[rigid-ion Morse (force field)] ZnCaSi₂O₆ clinopyroxene: cell volume per atom = 11.1 Å³ per atom; vs measured: volume = 11.18 Å³/atom (diffraction)
[DFT-PBE] Eu3CoO4 (Pm-3m): mean density of states in a window of roughly ±0.2 eV centred on E_F = 1.319 states/eV per atom, spin polarization near E_F = 83.05 %, Hill-averaged shear modulus G_H = 55.93 GPa, Hill Young's modulus E_H = 143.1 GPa, elastic stiffness constant C11 = 209.7 GPa, elastic stiffness constant C12 = 56.93 GPa
[DFT (LDA)] Zn₂CdMgO₄ (Imm2) (remark: doubtful: the cells may differ in a second way, such as a distortion that only some of them made, so their differences needn't come from the stated change): mass density = 6.605 g/cm³, mean nearest-neighbour distance = 2.067 Å, a-axis length = 4.271 Å, b-axis length = 4.294 Å, lattice constant c = 18.17 Å
[DFT (r2SCAN)] Hf₂GeO₆ (P3̄m1) (remark: doubtful): electron band mass = 0.94 mₑ
[PET-OMAD-S (machine-learned potential)] hexagonal Na₃Sb: softest optical mode frequency at q = 0 (negative if unstable) = 45.68 cm⁻¹
[MACE-MPA-0 (machine-learned potential)] Cu3Br2I (I4/mmm): cell volume per atom = 21.3 Å³ per atom
[DFT-PBEsol] VCoSi (F-43m), -1% biaxial strain in the (001) plane (remark: doubtful): electron band mass = 0.29 mₑ
[DFT-PBEsol] Ni₂CoFe (Pmm2), +1.2% isotropic strain within the (100) plane: a-axis length = 3.425 Å, b-axis length = 3.550 Å, lattice constant c = 10.53 Å, mass density = 9.034 g/cm³, mean nearest-neighbour distance = 2.445 Å, shortest Ni–X distance (X in the first shell) = 2.446 Å
[DFT-PBE] Ta2O5 (Pmmn), +0.75% biaxial strain in the (100) plane: electron band mass = 0.49 mₑ
[PW91] ordered Sn₀.₅Si₀.₅ (Pmma): mean density of states in a window of roughly ±0.2 eV centred on E_F = 0.142 states/eV per atom
[PET-OMat-S (machine-learned potential)] wurtzite HgSe: enthalpy of formation = -0.19 eV per atom; vs measured: HgSe (cubic, F-43m): formation enthalpy = -59 kJ/mol
[DFT-PBEsol] Ga₄Mn (Im3̄m), +2.4% isotropic strain within the (001) plane: mass density = 6.325 g/cm³, mean nearest-neighbour distance = 2.424 Å, shortest Mn–X distance (X in the first shell) = 2.424 Å, longest Mn bond length in the first coordination shell = 2.424 Å, strain perpendicular to the (001) plane = -1.427 %
[rev-vdW-DF2] hexagonal BN, +0.8% axial strain in the [11̄00] direction (remark: doubtful): hole effective mass (harmonic mean over directions) = 1.035 mₑ
[RPBE] SnAuAg (I4/mmm), -3% axial strain in the [110] direction: mean density of states in a window of roughly ±0.2 eV centred on E_F = 0.339 states/eV per atom
[DFT-PBEsol] AlInMgO₄ (R3m), at p = 2 GPa: cell volume per atom = 11.0 Å³ per atom
[PBE+D3(BJ)] Ga₂B₄N₅As (P3m1), at p = 0.5 GPa: volumetric change = -1.259 %